First-principles data

At the r²SCAN level, NdMg3 (Fm-3m) shows an enthalpy of formation of -0.15 eV per atom. According to r²SCAN, the Mn5SiB2(001) surface (I4/mcm) has a r2SCAN-calculated oxygen adsorption energy ΔE_O of -1.144 eV. According to r2SCAN+U, the Li2NiO2(0001) surface (P-3m1) has a surface energy per unit area of 0.51 J m⁻². According to RPBE, Pd3Au5 (Cmmm) (remark: on (221)) has a double-layer capacitance (RPBE) of 14.1 μF/cm² and an E_pzc from RPBE of 0.41 V. At the r2SCAN+U level, Ga7Ti8SbF48 (P-1) shows a K0 of 29 GPa. According to r²SCAN, the (0001) surface of Y2Zn2Te (P-6m2) has a surface energy per unit area of 0.85 J m⁻². According to r²SCAN, the Mg7Tl5(112) surface (Cmmm) has a work function φ of 3.78 eV. At the r2SCAN+rVV10 level, SbAs3Te6 (P21/m) shows a theoretical density of 5.90 g/cm^3, a decomposition energy (negative if stable) of 31 meV/atom and an E_coh per atom of 2.71 eV per atom. In experiments on TiRu (Pm-3m), the volume is 14.42 Å³/atom (diffraction). At the r2SCAN, at 300 K with vibrations level, B2 TiRu shows a mean atomic volume at T = 300 K (r²SCAN, lattice vibrations included) of 14.51 A^3/atom. At the r²SCAN level, the Dy2ThGa4(001) surface (Immm) shows a surface energy per unit area of 0.87 J m⁻². At the DD-r2SCANH with spin-orbit coupling level, Ag3ScCl6 (R-3) shows a DD-r2SCANH minimum direct gap minus fundamental gap of 0.08 eV. According to G0W0 with spin-orbit coupling, wolframite-type indium orthotantalate has a calculated VBM–CBM gap of 5.75 eV.